First-principles data

orthorhombic YCuS<sub>2</sub> (Pnma) by DD-r²SCANH → computed smallest valence-to-conduction band gap at the same k-point 3.046 eV
C8H7BrO2 (P-1) by rVV10 → computed smallest valence-to-conduction band gap at the same k-point 2.265 eV
rhombohedral MgBe<sub>3</sub>SeTe<sub>3</sub> (R3m) by GW (G0W0@r²SCAN) → computed smallest valence-to-conduction band gap at the same k-point 4.124 eV
monoclinic TeO<sub>2</sub> (C2) by r²SCAN+D3(BJ) → computed smallest valence-to-conduction band gap at the same k-point 3.418 eV; vs expt.: TeO2 (alpha-TeO2 (paratellurite), P41212): smallest direct gap = 3.79 eV (powder, diffuse reflectance spectroscopy)